DFT results

| Formula | Space group | Case | Method | Remark | Result | measured |
|---|---|---|---|---|---|---|
| ZrSiO4 (zirconium orthosilicate) | No. 3 | - | revTPSS | - | computed smallest direct gap 4.866 eV | - |
| ordered Ca0.5Ba0.5TiO3 | No. 123 | - | HSE06 | - | computed smallest direct gap 3.401 eV | - |
| InGaAl4N6 | No. 156 | -0.75% biaxial strain in the (0001) plane | PBE | - | directionally averaged hole effective mass (harmonic mean) 0.762 mₑ | - |
| ordered Sc0.6In0.4N | No. 166 | -1.2% biaxial strain in the (0001) plane | PBEsol | - | lattice strain Δd/d0 of the (0001) planes 0.664 % | - |
| chalcopyrite lithium indium selenide | - | - | PBE | - | ρ 4.292 g/cm^3; average nearest-neighbor distance 2.586 angstrom; a 6.040 angstrom; c-axis length 11.87 angstrom; average distance from the Se site to its 4 nearest neighbors 2.600 angstrom | a = 5.807, c = 11.81 Å (powder); LiInSe2 (orthorhombic, Pna21): density = 4.47 g/cm³ |
| MoTe2 (molybdenum ditelluride) | - | two-dimensional (2D) nanosheet, +1.2% biaxial strain in its plane | PBEsol | - | CBM depth below vacuum 3.9 eV | - |
| Li8HfO6 | R-3 | +3.6% biaxial strain in the (0001) plane | PBEsol | - | CBM effective mass 0.65 mₑ | - |
| MnFeNi2P2 | No. 31 | +2% uniaxial strain along [100] | LDA | - | density of states N(E) averaged over approximately EF ± 0.4 eV 0.733 states/eV per atom; spin polarization around the Fermi energy -43.38 %; largest atomic spin magnetic moment 2.406 Bohr magnetons | - |
| W3Co3GeSi2 | No. 189 | - | SevenNet-0 (machine-learned potential) | without LO-TO splitting | highest Γ-point phonon frequency 376 1/cm | - |
| Fe2CoPd | No. 123 | -1% biaxial strain in the (001) plane | EAM (force field) | - | average volume per atom 12 A^3/atom | - |
| Ba2BiTaO6 | No. 148 | +0.8% biaxial strain in the (0001) plane | PBEsol | - | average volume per atom 16 A^3/atom | - |
| NiAl5 | No. 167 | - | PBE | - | density of states N(E) averaged over approximately EF ± 0.4 eV 0.449 states/eV per atom | - |
| 4H-silicon carbide | - | started as P63mc | r2SCAN | - | heat of formation -0.4 eV/atom | formation enthalpy = -66.6 kJ/mol (4H) |
| Y2Sc2GaN5 | No. 160 | - | SevenNet-l3i5 (machine-learned potential) | - | average volume per atom 13 A^3/atom | - |
| RuCo2Si6 | No. 164 | +1% biaxial strain in the (11-20) plane | MACE-MPA-0 (machine-learned potential) | - | strain energy per atom 1.703 meV per atom; mean in-plane stress σ∥ (positive = tensile) 1.954 GPa | - |
| GaVCGe | No. 160 | - | PBEsol | doubtful | average volume per atom 15 A^3/atom | - |
| ordered CuAl0.5Ga0.5O2 | No. 164 | - | SevenNet-0+D3(BJ) (machine-learned potential) | - | shear modulus (VRH average) 56.97 GPa; modulus of elasticity (Hill average) 154.0 GPa; elastic stiffness coefficient c11 249.9 GPa; elastic stiffness coefficient c12 88.34 GPa; elastic stiffness coefficient c13 108.8 GPa; elastic stiffness coefficient c33 540.5 GPa | - |
| TiTa3Co8 | No. 156 | - | MS2 | doubtful: it includes the strain energy of another functional's geometry | heat of formation -0.2 eV/atom | - |
| InAlO3 | No. 146 | - | MACE-MPA-0 (machine-learned potential) | - | bulk elastic modulus 140 GPa | - |
| Y2Sc2AlN5 | No. 160 | - | LAK | - | computed smallest direct gap 1.655 eV | - |
| ordered NdAl0.5Ga0.5O3 | No. 148 | -1.5% biaxial strain in the (0001) plane | PW91 | - | magnetic moment 0.6 μ_B/atom | - |
| shandite-type Ni3Sn2S2 | R-3m | - | MACE-MPA-0 (machine-learned potential) | - | average volume per atom 16 A^3/atom | volume = 16.19 Å³/atom (diffraction) |
| ZnCo3C | Pm-3m | - | PBEsol | - | ρ 8.430 g/cm^3; average nearest-neighbor distance 1.996 angstrom; a 3.686 angstrom; average distance from the Zn site to its 12 nearest neighbors 2.606 angstrom | - |
| potarite (PdHg) | P4/mmm | - | r2SCAN | - | bulk elastic modulus 130 GPa | - |
| matlockite-type SrFCl | P4/nmm | +1.5% uniaxial strain along [100] | PBEsol | without LO-TO splitting | highest Γ-point phonon frequency 308 1/cm | - |
| ordered Zr0.25Ti0.75O2 | No. 8 | -1.5% biaxial strain in the (010) plane | PBEsol | - | average volume per atom 12 A^3/atom | - |
| NaLaHfTiO6 | No. 216 | - | PBE | doubtful | directionally averaged hole effective mass (harmonic mean) 1.445 mₑ | - |
| Ge2OF2 | No. 12 | -1.5% biaxial strain in the (001) plane | GW (G₀W₀@PBEsol) | - | computed smallest direct gap 4.776 eV | - |
| SnZrTe4 | - | two-dimensional (2D) nanosheet, +2% biaxial strain in its plane | PBE+rVV10L | - | density of states N(E) averaged over approximately EF ± 0.2 eV 0.377 states/eV per atom | - |
| TaMo3S8 | No. 44 | -2.25% biaxial strain in the (010) plane, other dimensions held | r2SCAN+D3(BJ) | - | average nearest-neighbor distance 2.396 angstrom; shortest Ta–X distance (X in the first shell) 2.416 angstrom; longest center-to-vertex distance in the Ta coordination polyhedron 2.425 angstrom | - |
| Fe7NiB4 | No. 38 | at 2.5 GPa | PBE | - | density of states N(E) averaged over approximately EF ± 0.4 eV 0.757 states/eV per atom; spin polarization around the Fermi energy -17.30 %; largest atomic spin magnetic moment 2.020 Bohr magnetons | - |
| ordered HgS0.6Se0.4 | No. 160 | - | PBE+D3(BJ) | doubtful: it includes the strain energy of another functional's geometry | heat of formation -0.2 eV/atom | - |